B4InMo4 (space group No. 59)
functional: r2SCAN
mean atomic volume: 12 Å^3/atom

Mn23O50V2 (space group No. 12)
functional: r2SCAN+U+rVV10
mean atomic volume: 11 Å^3/atom

Ac2CuO4 (space group No. 139)
functional: r2SCAN
mean atomic volume: 16 Å^3/atom

AsSiV (space group No. 129)
functional: r2SCAN
mean atomic volume: 14 Å^3/atom

Mg3Si2 (space group No. 127)
functional: r2SCAN
mean atomic volume: 19 Å^3/atom

KBa3Sb2BO3 (space group P-6m2)
functional: HSE06
mean atomic volume: 27 Å^3/atom

Cd13Hg16Li4Mn2Se32 (space group No. 35)
functional: r2SCAN+rVV10
mean atomic volume: 28 Å^3/atom

Ba3HfO5 (space group No. 123)
functional: r2SCAN
mean atomic volume: 18 Å^3/atom

AgF7Fe2 (space group No. 2)
functional: r2SCAN
mean atomic volume: 15 Å^3/atom

LiSc3Zn4 (space group No. 141), no spin
functional: r2SCAN
mean atomic volume: 18 Å^3/atom

Ca2O3Sc (space group No. 71)
functional: r2SCAN
mean atomic volume: 13 Å^3/atom

F3HgRb (space group No. 62)
functional: HSE06
mean atomic volume: 19 Å^3/atom
expt.: F3HgRb (Pm-3m): volume 17.86 Å³/atom (diffraction)